Simulation summary

## HfSSe in P3m1, trigonal, sheet, layer count 1
LDA results
cleavage energy: 0.2 J/m²

## GaAlO<sub>3</sub>(11-20) in R3c, rhombohedral, slab thickness = 9.8 Å
HSE06@PBE results
calculated band gap: 4.0 eV
experiment: GaAlO3 (alloy, R-3c): band gap = 6.45 eV (film, XPS energy-loss onset)

## Cd2Zn4S3Te3 in Cm
r²SCAN+SOC results
remark: doubtful: it includes the strain energy of another functional's geometry
energy of formation: -0.7 eV per atom

## SrCaCd<sub>4</sub>Sb<sub>4</sub>(010) in C2/m, monoclinic, slab thickness = 9.4 Å
PET-MAD-S 1.6 (machine-learned potential) results
surface energy: 0.6 J/m²